Computed values

compound  symmetry  system  functional  cell volume per atom [Å³ per atom]  expt.
Fe  I4/mmm, no. 139  -  DFT-PBE  10.9  Fe (Im-3m): volume = 11.73 Å³/atom (diffraction)
LiCaAlP2  Pmmm  -2.25% biaxial strain in the (001) plane  DFT-PBE  23.7  -
h-BN  P63/mmc, no. 194  -  DFT (LDA)  8.8  volume = 9.04 Å³/atom (diffraction)
Ru5Pt  Pmmn, no. 59  -  DFT-PBEsol  13.6  -